ScBi₂FeO₆ (scandium bismuth iron oxide) in R3, no. 146, +2.25% biaxial strain in (0001), no Poisson relaxation; PBEsol+U (remark: not the ground state); computed band gap 2.14 eV
cubic potassium hexabromostannate in Fm-3m, no. 225, biaxially strained by -0.8% in the (001) plane; DFT-r2SCAN; computed band gap 1.55 eV
ZrSiCSn, sheet; PW91; computed band gap 0.00 eV
InScAsCl in R3m, no. 160; GW (G0W0@PBE); computed band gap 2.17 eV
Cu₂InGaO₄ (copper indium gallium oxide) in P-3m1, no. 164; PBE0; computed band gap 2.37 eV
HfTiSe₂Te₂ in P3m1, no. 156, biaxially strained by -1% in the (0001) plane; DFT-r2SCAN; computed band gap 0.00 eV
hexagonal close-packed lithium metal, [11-20], [1-100] shear strain component = +3.6%; DFT-PBEsol; computed band gap 0.00 eV [measured: unstrained Li (phase not stated): band gap 0 eV (a metal, no gap)]
TaW₃S₈ (tantalum tungsten sulfide) in Pmm2, no. 25, biaxially strained by +1% in the (010) plane; DFT-r2SCAN; computed band gap 0.00 eV
tungsten diselenide (WSe₂), sheet; GFN1-xTB (tight binding); computed band gap 2.04 eV
Mg₂ZnO₃ (magnesium zinc oxide) in Immm, no. 71, +4.5% biaxial strain in (001), no Poisson relaxation; PBE0@PBE; computed band gap 4.83 eV
Ti4AlN3 in P63/mmc, +2% biaxial strain in the (0001) plane, other dimensions held; revTPSS; computed band gap 0.00 eV [measured: unstrained Ti4AlN3 (P63/mmc): band gap 0 eV (a metal, no gap)]
BaSrZr₂O₆ (barium strontium zirconium oxide) in Fm-3m, no. 225; HSE06@PBE; computed band gap 5.14 eV
icosahedral boron arsenide (B₆As); DFT-PBE; computed band gap 2.65 eV [measured: band gap 3.47 eV (0 K, photoluminescence at 8-294 K)]
LaBrCl2 in Pm, +3% uniaxial strain along [100]; DFT-r2SCAN; computed band gap 4.12 eV
rock-salt rubidium fluoride in Fm-3m, no. 225, biaxially strained by -3% in the (110) plane; DFT-PBE; computed band gap 5.58 eV [measured: unstrained RbF (NaCl structure, Fm-3m): band gap 10.3 eV]
AgLiCuS₂ (silver lithium copper sulfide) in I-4m2, no. 119; DFT (LDA); computed band gap 0.00 eV
MgZnO₂ (magnesium zinc oxide) in Pm, no. 6, [001], [010] shear strain component = +1.5%; HSE06@PBE; computed band gap 3.44 eV [measured: MgZnO2 (alloy, P63mc): band gap 4.5 eV (film)]
HfZr₂VN₄ (hafnium zirconium vanadium nitride) in Pmm2, no. 25, in the unit cell of HfZr₂TiN₄; DFT (LDA); computed band gap 0.00 eV
In2GaAlN4 in Cm; GW (G0W0@PBE); computed band gap 1.43 eV
TaRu₂Al intermetallic in P4/mmm, no. 123, -1.5% [100] uniaxial strain; DFT-PBE; computed band gap 0.00 eV
Ag₄HfS₄ (silver hafnium sulfide) in I-42m, no. 121; DFT-HSE06; computed band gap 2.16 eV
MnFePtPd intermetallic in Pmmm, no. 47; DFT-PBEsol; computed band gap 0.00 eV
Y₂CdP₂Br₂ in R3m, no. 160, biaxially strained by -0.75% in the (0001) plane; DFT-HSE06; computed band gap 1.16 eV
VTeSe in P3m1, no. 156, in the unit cell of NiTeSe; DFT (LDA); computed band gap 0.00 eV
beta-silicon nitride, +1% biaxial strain in (10-10), no Poisson relaxation; PBE+D3(BJ); computed band gap 3.97 eV [measured: unstrained Si3N4 (amorphous): band gap 5.0 eV (approximate value)]
CaIn₂ intermetallic in P6₃/mmc, no. 194, biaxially strained by -1.2% in the (0001) plane; DFT-PBEsol; computed band gap 0.00 eV
VTa₃Si₄ (vanadium tantalum silicide) in Pmm2, no. 25, in the unit cell of HfTa₃Si₄; DFT-PBEsol; computed band gap 0.00 eV
In₆As₅N in P31m, no. 157, biaxially strained by -1.2% in the (0001) plane; DFT-PBEsol; computed band gap 0.00 eV
Cd₄S₂SeTe in Pm, no. 6; DFT-PBE; computed band gap 0.32 eV
CdMnAsCl in P-6m2, no. 187; LAK; computed band gap 0.00 eV
Ba2TiSnO6 in Fm-3m; PBE0; computed band gap 4.95 eV
TaS2, sheet, +1.5% biaxial strain in its plane; MS2; computed band gap 0.00 eV